Calculated properties

- B2 RuTi [Pm-3m, cubic]: PBE cell volume per atom 14.6 A^3/atom; vs experiment: volume 14.42 Å³/atom (diffraction)
- cubic NaScSn [F-43m, cubic]: PBE enthalpy of formation 0.17 eV per atom
- Ga5P2As3 [Imm2], -2% uniaxial strain along [010]: PBEsol energy relative to the unstrained structure 3.513 meV/atom, uniaxial stress σ (positive in tension) -2.553 GPa
- monoclinic Ga₃In₃S₂Se₄ [Cm, monoclinic], under uniaxial strain of -1% in the [100] direction: rev-vdW-DF2 me* 0.10 mₑ
- tetragonal LaSi₆ [P4/nbm, tetragonal]: MACE-MPA-0 (machine-learned potential) cell volume per atom 18.2 A^3/atom
- orthorhombic CuGaO₂ [Cmc2₁, orthorhombic], under biaxial strain of +0.5% in the (001) plane: rev-vdW-DF2 calculated bandgap energy 0.00 eV; vs experiment: unstrained CuGaO2 (phase not stated): optical gap 3.6 eV (direct absorption edge, at F and L points)
- orthorhombic Cu₂KSe₄V [Ama2, orthorhombic]: PBE (remark: doubtful) me* 2.87 mₑ
- tetragonal CaO₂STi [P4/mmm, tetragonal]: GW (G₀W₀@PBEsol) calculated bandgap energy 1.98 eV
- Hf6AlSiC4 [P-6m2]: PBEsol enthalpy of formation -0.88 eV per atom
- tetragonal KLaO₆Sn₂ [P4/mmm, tetragonal]: PBEsol (remark: doubtful) direction-averaged hole mass mh (harmonic mean) 1.935 mₑ
- tetragonal GaN₃ScY [I4mm, tetragonal]: PBE frequency of the lowest Γ-point optical mode (negative values denote imaginary frequencies) -178.8 cm-1
- rhombohedral Ge₇Si₂Sn [R3m, rhombohedral], under biaxial strain of +2% in the (0001) plane: GFN1-xTB (tight binding) average DOS within approximately ±0.2 eV of the Fermi level 0.048 states/eV per atom
- Pt3HgO6 [Cmmm]: PBEsol (remark: without LO-TO splitting) highest optical phonon frequency at Γ 677 cm-1
- trechmannite (AgAsS₂), +2% biaxial strain in (0001), no Poisson relaxation: PBEsol ⟨dNN⟩ 2.347 Å, shortest Ag–neighbor distance in the first coordination shell 2.569 Å, longest Ag bond length in the first coordination shell 2.731 Å
- PdFePt2Ni4 [Pmmm]: PET-OMat-S (machine-learned potential) incompressibility 175 GPa
- Bi2Sb2S3Te2Se, sheet: GLLB-SC direction-averaged hole mass mh (harmonic mean) 0.327 mₑ
- tetragonal Ba₂HfO₆Pb [P4/mmm, tetragonal], under biaxial strain of +0.75% in the (001) plane: SCAN (remark: doubtful) direction-averaged hole mass mh (harmonic mean) 1.560 mₑ
- trigonal CdSSeZn [P3m1, trigonal]: PBE cell volume per atom 24.6 A^3/atom
- wurtzite CdS [P6₃mc, hexagonal], under +4.5% shear between [0001] and [1-100]: CHGNet 0.3.0 (machine-learned potential) (remark: without LO-TO splitting) highest optical phonon frequency at Γ 271 cm-1; vs experiment: CdS (F-43m): highest zone-centre phonon 246 cm⁻¹ (film, 4.1 nm, 100 K, in situ resonant Raman)
- trigonal Al₄C₄Zr [P-3m1, trigonal], at 4 GPa: MACE-MPA-0 (machine-learned potential) cell volume per atom 11.7 A^3/atom
- orthorhombic O₂Si [C222₁, orthorhombic]: HSE06@PBE calculated bandgap energy 7.54 eV; vs experiment: O2Si (amorphous, fused silica): band gap 9.0 eV (298 K)
- monoclinic Al₂GaIn₂N₈Y₃ [Cm, monoclinic], under uniaxial strain of -1.2% in the [100] direction: r2SCAN calculated direct gap Eg,dir 1.963 eV
- ScBN2 [Pmmn]: LDA (remark: doubtful: it includes the strain energy of another functional's geometry) enthalpy of formation -1.23 eV per atom
- GeSe, sheet, on the lattice of GeS: PBE electron affinity 3.67 eV
- hexagonal C₄TaZr₃ [P-6m2, hexagonal]: MACE-MPA-0 (machine-learned potential) shear modulus (VRH average) 68.55 GPa, E_Hill 183.9 GPa, elastic stiffness constant C11 267.3 GPa, elastic stiffness constant C12 213.5 GPa, elastic stiffness constant C13 102.9 GPa, elastic stiffness constant C33 364.7 GPa
- wurtzite MgTe [P63mc]: PET-OMat-S (machine-learned potential) cell volume per atom 34.5 A^3/atom; vs experiment: volume 33.00 Å³/atom (diffraction)
- C14 Mn₂Ti, +2% biaxial strain in (0001), no Poisson relaxation: SevenNet-0 (machine-learned potential) energy relative to the unstrained structure 12.83 meV/atom, direction-averaged in-plane stress σip (positive for tension) 7.756 GPa
- monoclinic C₃Hf₃N₄Nb₄ [Cm, monoclinic]: SevenNet-l3i5 (machine-learned potential) cell volume per atom 11.6 A^3/atom
- rock-salt AsLa [Fm-3m, cubic], under uniaxial strain of +1.5% in the [110] direction: r2SCAN frequency of the lowest Γ-point optical mode (negative values denote imaginary frequencies) 113.3 cm-1
- monoclinic Bi₄CdO₁₂Zn [Pm, monoclinic], +1.6% biaxial strain in (100), no Poisson relaxation: PET-OMat-S+D3(BJ) (machine-learned potential) energy relative to the unstrained structure 4.384 meV/atom, direction-averaged in-plane stress σip (positive for tension) 2.996 GPa
- Cu3Al [Pmmn]: PBEsol average DOS within approximately ±0.2 eV of the Fermi level 0.317 states/eV per atom
- tetragonal Mg₄S₂SeTe [P-4m2, tetragonal]: PET-OMat-S (machine-learned potential) frequency of the lowest Γ-point optical mode (negative values denote imaginary frequencies) 32.08 cm-1